First-principles data

TiNi₅O₂F₁₀ (P4̄2₁m, tetragonal) / r²SCAN+U / volume per atom: 11.0 Å^3/atom
PdLiAs (P6₃/mmc, hexagonal) / PBE / volume per atom: 15.5 Å^3/atom
K2Si2O5 (Aea2) / r²SCAN / volume per atom: 16.4 Å^3/atom [experiment: K2Si2O5 (Cc): volume = 15.15 Å³/atom (150 K, diffraction)]
GaZnMn₆C₂ (Fm3̄m, cubic) / PBE / volume per atom: 11.3 Å^3/atom
NbSm₆Na₉O₁₆ (P2/m, monoclinic) / r²SCAN / volume per atom: 14.1 Å^3/atom
PtMg₂ (I4/mcm, tetragonal) / PBE / volume per atom: 19.6 Å^3/atom
VTiNaF₆ (P1, triclinic) / r²SCAN+U / volume per atom: 13.6 Å^3/atom
IrSi3 (P63mc) / r²SCAN / volume per atom: 15.0 Å^3/atom [experiment: volume = 13.57 Å³/atom (diffraction)]
Au₂Sr (Imma, orthorhombic), ISPIN = 1 / PBE / volume per atom: 25.5 Å^3/atom [experiment: Au2Sr (Imma): volume = 24.15 Å³/atom (diffraction)]
Ti₂Fe₂Li₄O₉ (Cmmm, orthorhombic) / r²SCAN+U / volume per atom: 9.8 Å^3/atom
Be₂KF₅ (P31m, trigonal) / r²SCAN / volume per atom: 12.3 Å^3/atom
TlSnF3 (Cm) / PBEsol / volume per atom: 19.5 Å^3/atom
Ca4Gd3I17 (P1) / r²SCAN / volume per atom: 47.5 Å^3/atom
Ti3P (Cmcm) / r²SCAN / volume per atom: 15.4 Å^3/atom
TmPt5 (F-43m) / r²SCAN / volume per atom: 17.1 Å^3/atom
YB3 (P4/mbm) / PBE / volume per atom: 11.6 Å^3/atom